Benchmark for Tm4Ni2InGe4 (C2/m)

### Volume
| source | value | notes |
|---|---|---|
| GGA-PBE | 19.36 Å³/atom | calculated |
| r2SCAN meta-GGA | 18.95 Å³/atom | calculated |
| expt. | 19.06 Å³/atom | 293 K, diffraction |